First-principles data

PET-OMAD-S (machine-learned potential) gives rhombohedral Zn3Ga2Se6 (space group R3, rhombohedral) (+1% uniaxial strain along [0001]) an energy relative to the unstrained cell of 0.692 meV/atom and a uniaxial stress, positive in tension of 0.932 GPa.

DFT (PBEsol) predicts that rhombohedral Mg3BeSe2Te2 (space group R3m, rhombohedral) has an elastic Debye temperature of 236.9 K.

DFT (PBEsol) gives BaAgSn (space group P63/mmc) a volume of 31 Å³ per atom.

r2SCAN meta-GGA predicts that orthorhombic TaPt2 (space group Cmcm, orthorhombic) has a volume of 16 Å³ per atom. As measured, it has a volume of 15.90 Å³/atom (diffraction).

HSE06 hybrid DFT predicts that rhombohedral CdAl4N4Te (space group R3m, rhombohedral) has a computed band gap of 0.0 eV.

SOGGA predicts that tetragonal ScHfAg4 (space group P4/mmm, tetragonal) has a density of states within about 0.2 eV of the Fermi level of 0.440 states/eV per atom.

HSEsol gives cubic RuCu2Ag (space group F-43m, cubic) a computed band gap of 0.0 eV.

SCAN predicts that orthorhombic SrCaIr4Ge4 (space group Cmmm, orthorhombic) has a volume of 18 Å³ per atom.

DFT (PBEsol) gives orthorhombic ordered Sc0.4Ga0.6N (space group Imm2, orthorhombic) (on the lattice of Sc2Al3N5) a lowest optical phonon at the zone centre (negative if imaginary) of 114.4 cm⁻¹, a mean electronic relative permittivity of 6.392 and a long-wavelength refractive index (mean over directions) of 2.528.

PET-MAD-S 1.6 (machine-learned potential) gives orthorhombic ordered Hg0.5Zn0.5S (space group Pna21, orthorhombic) a bulk modulus of 64 GPa.

r²SCAN+D3(BJ)-ATM predicts that tetragonal LaScAg2F8 (space group I4/mmm, tetragonal) (remark: doubtful: the cell and its end members may not have kept one structure) has an energy of mixing from LaAgF4 and ScAgF4 in the P4/mmm structure of 13.91 meV/atom.

r2SCAN meta-GGA gives rhombohedral HgZn3STe3 (space group R3m, rhombohedral) (on the lattice of HgCd3STe3) a mean distance to the nearest neighbour of 2.684 Å and a mean distance from the Zn site to its 4 nearest neighbours of 2.729 Å.

MS1 gives rhombohedral C3Si4Ge7 (space group R3m, rhombohedral) (remark: doubtful: it includes the strain energy of another functional's geometry) a formation energy of 0.5 eV per atom.

r2SCAN meta-GGA gives BaSrAl4S4Se4 (space group C222) (at 4 GPa) a computed smallest direct gap of 3.755 eV.

PET-OMAD-S (machine-learned potential) predicts that trigonal CaTa2O6 (space group P-31m, trigonal) has an elastic constant C44 of 43.61 GPa, a Poisson's ratio (Hill average) of 0.295, a longitudinal speed of sound in a polycrystal of 5.056 km/s, a transverse speed of sound in a polycrystal of 2.727 km/s and an elastic Debye temperature of 383.8 K.

DFT (PBEsol) predicts that Y2Fe2CSi2 (space group C2/m) has a computed band gap of 0.0 eV. Experimentally, it has a band gap of 0 eV (a metal, no gap).

WC predicts that NaAlSi (space group P4/nmm) has a formation energy of -0.1 eV per atom.

r2SCAN meta-GGA predicts that rhombohedral NaScAg2Cl6 (space group R3, rhombohedral) (-0.75% biaxial strain in the (0001) plane) has a lowest optical phonon at the zone centre (negative if imaginary) of 37.82 cm⁻¹, a mean electronic relative permittivity of 3.436, a long-wavelength refractive index (mean over directions) of 1.854 and a birefringence (extraordinary less ordinary index) of -0.033.

vdW-DF-C09 predicts that rhombohedral BaHfS3 (space group R-3c, rhombohedral) has a volume of 24 Å³ per atom.

PET-OMat-S (machine-learned potential) predicts that tetragonal SnGeSi4 (space group I-4m2, tetragonal) has an elastic constant C44 of 56.10 GPa, a Poisson's ratio (Hill average) of 0.232, a Vickers hardness (empirical estimate) of 6.881 GPa, a longitudinal speed of sound in a polycrystal of 6.003 km/s, a transverse speed of sound in a polycrystal of 3.545 km/s and an elastic Debye temperature of 410.1 K.

HSE06+D3(BJ) predicts that rhombohedral MoS2 (+2% uniaxial strain along [0001]) has a computed smallest direct gap of 2.189 eV.

r2SCAN meta-GGA predicts that tetragonal ZrWCoSi2 (space group I-4m2, tetragonal) (+1.5% biaxial strain in the (110) plane) has a lowest optical phonon at the zone centre (negative if imaginary) of 118.6 cm⁻¹.

rVV10 gives monoclinic In3GaAsN2Sb (space group Cm, monoclinic) a density of states within about 0.4 eV of the Fermi level of 0.172 states/eV per atom.

DFT (PBEsol) predicts that orthorhombic Ti2Pd2LiAg (space group Amm2, orthorhombic) (remark: without LO-TO splitting) has a highest zone-center phonon frequency of 468 cm⁻¹.

r2SCAN meta-GGA predicts that rhombohedral KIrSe2 (space group R3m, rhombohedral) has a lowest optical phonon at the zone centre (negative if imaginary) of 99.80 cm⁻¹, a mean lattice thermal conductivity at 300 K of 7.467 W/(m K), a lattice thermal conductivity across the c axis at 300 K of 10.21 W/(m K), a lattice thermal conductivity along the c axis at 300 K of 1.971 W/(m K) and a mean lattice thermal conductivity at 300 K with a single isotope of each element of 7.601 W/(m K).

PET-OMAD-S (machine-learned potential) gives tetragonal InGa2Al3P6 (space group P-4m2, tetragonal) a shear modulus (Hill average) of 39.91 GPa, a Young's modulus (Hill average) of 102.3 GPa, an elastic constant C11 of 140.9 GPa, an elastic constant C12 of 33.16 GPa, an elastic constant C13 of 59.90 GPa and an elastic constant C33 of 113.9 GPa.

DFT-LDA gives W2Si3C5 (space group P3m1) (remark: doubtful: it includes the strain energy of another functional's geometry) a formation energy of 0.2 eV per atom.

PET-OMAD-S+D3(BJ) (machine-learned potential) predicts that tetragonal BaAgSeF (space group P4/nmm, tetragonal) (+3% uniaxial strain along [100], other dimensions held) has an energy relative to the unstrained cell of 5.916 meV/atom and a uniaxial stress, positive in tension of 2.977 GPa.

DFT-LDA gives tetragonal ZrTiGe2Te2 (space group P4mm, tetragonal) a volume of 20 Å³ per atom.

r2SCAN meta-GGA gives cubic ordered Sn0.75Ge0.25Te (space group Pm-3m, cubic) a volume of 31 Å³ per atom.

r2SCAN meta-GGA gives KCa2TaO5 (space group Immm) (remark: without LO-TO splitting) a highest zone-center phonon frequency of 745 cm⁻¹.

TPSS gives trigonal Sn2SiGe3 (space group P3m1, trigonal) a volume of 27 Å³ per atom.